Simulation summary

When HgTe$_{2}$Zn [P3m1, No. 156] is calculated with PBEsol, the unit-cell parameter a is 4.435 Å, the lattice parameter c is 7.326 Å, the density is 6.936 g cm⁻³, the mean nearest-neighbour distance is 2.685 Å, the minimum first-shell distance around Hg is 2.787 Å and the maximum first-shell bond length around mercury is 2.795 Å.
We ran r²SCAN on WMo2 [P-3m1] (+1.2% biaxial strain in the (0001) plane) and found that its electronic density of states near the Fermi level (within about 0.2 eV) is 0.511 states/eV per atom, its average band velocity magnitude at E$_{F}$ is 7.776 10⁵ m/s, its E$_{strain}$ is 6.544 meV/atom and its average in-plane stress (tensile positive) is 5.710 GPa.
When iron trigallide [P4$_{2}$/mnm, No. 136] (+1% isotropic strain within the (001) plane) is calculated with PBE, the cell volume per atom is 16.4 Å3/atom. When unstrained FeGa3 (P42/mnm) is measured, the volume is 16.07 Å³/atom (diffraction).
We ran PBE on CoNiB [Ima2] (-1.5% biaxial strain in the (001) plane) and found that its electronic density of states near the Fermi level (within about 0.2 eV) is 1.040 states/eV per atom, its spin polarization around the Fermi energy is -37.91 %, its largest atomic spin magnetic moment is 0.491 μ_B, its E$_{strain}$ is 4.897 meV/atom and its average in-plane stress (tensile positive) is -6.054 GPa.
We ran rigid-ion Morse (force field) on GeO$_{8}$Si$_{2}$Sn [Immm, No. 71] (+1% axial strain in the [100] direction) and found that its cell volume per atom is 9.5 Å3/atom.
We ran r²SCAN on GeSi$_{5}$W$_{3}$ [Fmm2, No. 42] (at p = 12 GPa) and found that its unit-cell parameter a is 4.495 Å, its lattice parameter b is 13.48 Å, its lattice parameter c is 7.757 Å, its density is 10.80 g cm⁻³, its mean nearest-neighbour distance is 2.560 Å and its minimum first-shell distance around Si is 2.545 Å.
We ran PBEsol on CoFeNbSi [F-43m, No. 216] (uniaxial strain ∥ [110]: +3%, transverse dimensions constant) and found that its magnetic moment per atom is 0.49 μB per atom.
We ran EAM (force field) on CuNi [Pm-3m, No. 221] and found that its relative total energy (P-6m2 phase taken as zero) is 63.36 meV/atom.
When Zn2PbMgTe4 [P-4m2] is calculated with PBE+D3(BJ), the E$_{f}$ is -0.37 eV per atom.
We ran MACE-MPA-0 (machine-learned potential) on HfNb$_{2}$Si$_{4}$Ti [R3m, No. 160] and found that its cell volume per atom is 17.1 Å3/atom.
We ran rev-vdW-DF2 on SiTe$_{6}$Ti$_{2}$ [C2/m, No. 12] (+1% isotropic strain within the (001) plane) and found that its cell volume per atom is 28.4 Å3/atom.
When inverse trirutile Cr$_{2}$O$_{6}$Te (+1.5% isotropic strain within the (001) plane) is calculated with LDA+U (remark: not the ground state), the magnetic moment per atom is 0.67 μB per atom.
We ran rigid-ion Morse (force field) on pyrite-type TiO2 [Pa-3] and found that its cell volume per atom is 9.9 Å3/atom. In experiments on TiO2 (P42/mnm), the volume is 10.41 Å³/atom (diffraction).
We ran LDA on ZrO2 [P42/nmc] (+3% uniaxial strain along [110], other dimensions held) (remark: doubtful) and found that its hole conductivity effective mass (directional harmonic mean) is 1.373 mₑ.
When BaSrHf2O6 [P4/mmm] (at 3 GPa) is calculated with LDA, the cell volume per atom is 13.4 Å3/atom.
When a sheet of PbHgBr4 is calculated with PBEsol, the E$_{f}$ is -0.78 eV per atom.